CaMgRhH5 [P4/nmm]
functional: DFT-HSE06
theoretical E_gap: 1.08 eV

Ra₂MgCl₆ [Fm3̄m, no. 225]
functional: DFT-HSE06
theoretical E_gap: 5.95 eV

SrMg2N2 [P-3m1]
functional: r²SCAN+rVV10
theoretical E_gap: 2.43 eV

TaReOsSi [F4̄3m, no. 216]
functional: DFT-r2SCAN
theoretical E_gap: 0.00 eV

KIF₄ [P4/mmm, no. 123]
functional: PBE0
theoretical E_gap: 4.58 eV

ordered Ba₀.₅Sr₀.₅MoO₄ [C2/c, no. 15]
functional: DFT-HSE06
theoretical E_gap: 6.11 eV
experiment: Ba0.5Sr0.5MoO4 (alloy, I41/a): band gap 4.71 eV (nanostructure, UV-visible absorption)

α-Sr₂VO₄ [I4/mmm, no. 139]
functional: DFT-HSE06
theoretical E_gap: 2.40 eV
experiment: Sr2VO4 (I4/mmm): band gap 0.2 eV (film, optical conductivity)

Ba₂ZrReO₆ [P6̄m2, no. 187]
functional: DFT-r2SCAN
theoretical E_gap: 1.38 eV